According to HISS+SOC, Rb2TlI3 (Immm) has a computed lowest direct band-gap energy E_dir of 3.808 eV, a G_Hill of 5.58 GPa, a VRH-averaged elastic modulus E of 14.48 GPa, a ν_H of 0.298, a polycrystalline longitudinal sound velocity of 2.112 km/s and an aggregate shear-wave velocity V_S of 1.132 km/s.

According to SOGGA11-X, MgIn2SeS2Te (P1) (at the lattice parameters of MgGa2SeS2Te) has a computed lowest direct band-gap energy E_dir of 4.041 eV.

At the HISS level, RbIrS2 (R3m) shows a computed lowest direct band-gap energy E_dir of 3.076 eV.

At the PBE0 level, AgIn2AsS2 (I-4m2) shows a computed lowest direct band-gap energy E_dir of 1.446 eV.

According to mBJ, SrBa3S4 (Cmmm) has a computed lowest direct band-gap energy E_dir of 3.374 eV.

At the GW (G0W0@r²SCAN) level, ZnSnF6 (R-3) shows a computed lowest direct band-gap energy E_dir of 8.133 eV.

At the HSE06 level, Zn5SSe4 (I-4m2) shows a computed lowest direct band-gap energy E_dir of 2.566 eV. In the lab, ZnS0.2Se0.8 (P63mc) shows a band gap of 2.84 eV (nanostructure, UV-vis absorption edge).

At the PBE0 level, Al5P2As2Sb (R3m) shows a computed lowest direct band-gap energy E_dir of 2.164 eV.

At the HSE06 level, SrGa4O7 (C2/c) (+0.8% [001] uniaxial strain) shows a computed lowest direct band-gap energy E_dir of 4.366 eV, a strain-induced change in total energy of 0.426 meV/atom and an axial stress under uniaxial loading (tensile positive) of 1.183 GPa.

According to M11, MgO2 (Pa-3) (-2% biaxial strain in the (001) plane) has a computed lowest direct band-gap energy E_dir of 12.41 eV. Experimentally, MgO2 (Pa-3) has an optical gap of 4.41 eV (nanostructure, UV-Vis absorption).

According to mBJ, Sn3ZnO4 (Amm2) ((001)-plane biaxial strain: -1%) has a computed lowest direct band-gap energy E_dir of 2.783 eV.

At the HSE06 level, B7NAs6 (I-4m2) (at the lattice parameters of B7NP6) shows a computed lowest direct band-gap energy E_dir of 0.557 eV.